DFT results

Hf3Zr2N4 in C2/m, monoclinic | PBEsol | volume 13 Å³ per atom
FeIr4Cd3 in P4/mmm | r2SCAN | net moment 0.6 μB per atom
YMn2C2 in I4/mmm, spins alternating (110) planes | PBEsol | net moment 0.0 μB per atom
ordered Hf2.5Zr0.5Se4 in P1, triclinic, -1% uniaxial strain along [001] | PET-MAD-S 1.6 (machine-learned potential) | energy relative to the unstrained cell 0.881 meV/atom | uniaxial stress, positive in tension -1.317 GPa
Nb in Fd-3m | HISS | transverse speed of sound in a polycrystal 2.385 km/s | elastic Debye temperature 303.6 K [expt.: Nb (Im-3m): Debye temperature = 275 K (compiled low-temperature limit); Nb (bcc, Im-3m): transverse speed of sound = 2100 m/s]
SnHg5S3TeSe2 in Cm, monoclinic | PET-OMat-S (machine-learned potential) (remark: without LO-TO splitting) | top optical phonon 310 cm⁻¹
ordered In0.8Al0.2P0.8Sb0.2 in Imm2, orthorhombic, at 1 GPa | r2SCAN | onset of strong absorption (10 per μm) 2.350 eV | reflectance at 589 nm 32.28 % | refractive index at 589 nm 3.602 | refractive index at 193 nm 1.277 | extinction coefficient at 193 nm 2.500
ordered Mg0.25Cd0.25Hg0.5Se in P3m1, trigonal, -3% biaxial strain in the (0001) plane | r2SCAN | strain normal to the (0001) plane 2.730 %
LiFe2B2 in I4/mmm | LDA | energy of formation -0.1 eV per atom
α-GeSe, +1.5% uniaxial strain along [010], other dimensions held | HSE06 | calculated band gap 1.6 eV [expt.: unstrained GeSe (orthorhombic, Pnma): band gap = 1.14 eV (single crystal)]
IrCo3Ni in Imm2, orthorhombic, -2% biaxial strain in the (010) plane | rVV10 | net moment 0.0 μB per atom
Ru6Sn5P in Immm, orthorhombic | r2SCAN | density 10.69 g/cm³ | mean distance to the nearest neighbour 2.690 Å | lattice constant a 4.493 Å | lattice constant b 6.340 Å | lattice constant c 13.42 Å | mean distance from the Sn site to its 14 nearest neighbours 2.936 Å